We ran PBE on hcp Pd(0001) [P63/mmc] (thickness t = 4.6 Å) and found that its D(E) averaged from about 0.2 eV below to about 0.2 eV above EF is 2.388 states/eV per atom.
When the (11-20) surface of rhombohedral BiAlO3 [R3c] (10.8 Å film) is calculated with PBE, the average nearest-neighbor distance ⟨dNN⟩ is 1.940 angstrom, the slab thickness between the outermost nuclei is 10.26 angstrom and the minimum atomic pair distance r_min is 1.788 angstrom.
We ran PW91 on CoNiPtSi6 [Imm2] and found that its heat of formation is -0.41 eV/atom.
When θ-Al2O3(001) [C2/m] (thickness t = 16.5 Å) is calculated with PBE, the ionization energy is 6.56 eV.
When a thin film exposing the (110) face of InTe (thickness ~13 Å, Ga replacing the outermost In atoms) is calculated with LDA, the E_vac − EF is 4.74 eV.
We ran PBE+D3(BJ) on a neutral C vacancy (site 4 of 5) in SnSi4C5 [P3m1] (30-atom cell, from the pure elements) (remark: doubtful: it includes the strain energy of another functional's geometry) and found that its ΔEf is 4.38 eV.
When SrGaAl2As(11-20) [P3m1] (thickness t = 6.4 Å) is calculated with SevenNet-l3i5 (machine-learned potential), the surface energy σ is 0.50 J m-2.
When a neutral Au vacancy in PdAu [R-3m] (32-atom cell, Au-rich) is calculated with PET-OMAD-S (machine-learned potential), the ΔEf is 1.29 eV.
When SrCo2As2(101) [I4/mmm] (thickness t = 11.3 Å) is calculated with AM05, the total magnetic moment per atom is 0.00 μB per atom.
When a 2D slab of InGa3S4 is calculated with HSE06@PBE, the computed band gap is 3.16 eV.
We ran LDA on a V_Te× center (site 6 of 6) in a sheet of BiSb3Te6 (supercell of 20 atoms) and found that its ionization energy is 4.86 eV.
When hexagonal PtSn(11-20) (thickness t = 6.2 Å) is calculated with r2SCAN, the E_vac − EF is 4.67 eV.
We ran PBEsol on Mg3SSeTe(11-20) [P3m1] (thickness t = 8.5 Å) and found that its average nearest-neighbor distance ⟨dNN⟩ is 2.499 angstrom, its slab thickness between the outermost nuclei is 7.378 angstrom and its minimum atomic pair distance r_min is 2.363 angstrom.
We ran PBEsol on InAl2P2As(11-20) [P3m1] (thickness t = 6.0 Å) and found that its ionization energy is 5.45 eV.
We ran MACE-MPA-0 (machine-learned potential) on Cs2Pd2PtSe4 [Fmmm] and found that its transverse elastic wave velocity in the polycrystal is 1.098 km s⁻¹ and its Debye temperature from elastic constants is 117.3 K.
When Ga substituting for Zn (site 1 of 2) in Mg2ZnO3 [P3m1] (1 in 6) is calculated with revPBE, the computed width of the largest electronic gap close to EF is 1.728 eV and the computed E_LUMO − E_HOMO is 0.000 eV.
We ran PBE on S substituting for P (next to 4 Al) in GaAl5P6 [C222] (1 in 12) and found that its computed width of the largest electronic gap close to EF is 1.554 eV and its computed E_LUMO − E_HOMO is 0.000 eV.
We ran HSE06 on a Li_i× center in hexagonal La2O3 (biaxial ε∥ = +1% on (0001), 30 atoms/cell) (remark: doubtful) and found that its computed width of the largest electronic gap close to EF is 4.008 eV and its net spin magnetic moment per cell is 1 Bohr magnetons. As measured, undoped La2O3 (P-3m1) has a band gap of 5.4 eV (single crystal, optical absorption edge).
We ran TPSS on a Ta_W center in a sheet of WMoS3Te (25% Ta doping) and found that its computed E_LUMO − E_HOMO is 0.000 eV.
We ran PBE on the (010) surface of ScIn2AlN4 [Cm] (5.1 Å film) and found that its CBM depth below vacuum is 3.86 eV.
We ran PBEsol on PbSiGe2(11-20) [P3m1] (thickness t = 8.3 Å) and found that its ionization energy is 4.55 eV.
When the (11-20) surface of CdZnO2 [P3m1] (5.1 Å film) is calculated with SevenNet-0 (machine-learned potential), the surface energy σ is 0.64 J m-2.
When Li2AgGe(110) [Fm-3m] (thickness t = 8.7 Å) is calculated with LDA, the computed band gap is 0.00 eV.
When Sb substituting for Si in zinc-blende SiGe [F-43m] (1 in 27) is calculated with PBEsol, the a is 5.557 angstrom, the mean distance between the dopant and its 4 nearest neighbours is 2.611 angstrom and the atomic volume change ΔΩ/Ω0 is 0.949 %.
We ran PBEsol on the (001) surface of pyrite-type OsS2 [Pa-3] (11.2 Å film) and found that its ionization energy is 4.98 eV.
When Y4MgZnS8 [F-43m] is calculated with PBEsol, the heat of formation is -1.83 eV/atom.
When YTaO4 [I-4m2] is calculated with PBEsol (remark: doubtful), the conduction-band effective mass is 0.49 m_e.
When a neutral Si vacancy (9-fold site) in PtCo2Si6 [Immm] (36-atom cell, from the pure elements) is calculated with PET-OMat-S (machine-learned potential), the ΔEf is 1.30 eV.
When L12 PdAu3 [Pm-3m] is calculated with PBEsol, the bulk modulus K is 168 GPa.
When a (100) film of ThCu2Ge2 (about 8 Å thick (on the ordered crystal's own axes), with Ni for the outermost Cu) is calculated with PBEsol (remark: doubtful), the D(E) averaged from about 0.2 eV below to about 0.2 eV above EF is 0.669 states/eV per atom.
We ran PBEsol on ZrTiSi4(110) [F222] (thickness t = 6.4 Å) and found that its average nearest-neighbor distance ⟨dNN⟩ is 2.503 angstrom, its slab thickness between the outermost nuclei is 5.627 angstrom and its minimum atomic pair distance r_min is 2.434 angstrom.
When the (001) surface of InVO3 [Pnma] (7.8 Å film) is calculated with PBEsol, the E_vac − EF is 4.00 eV.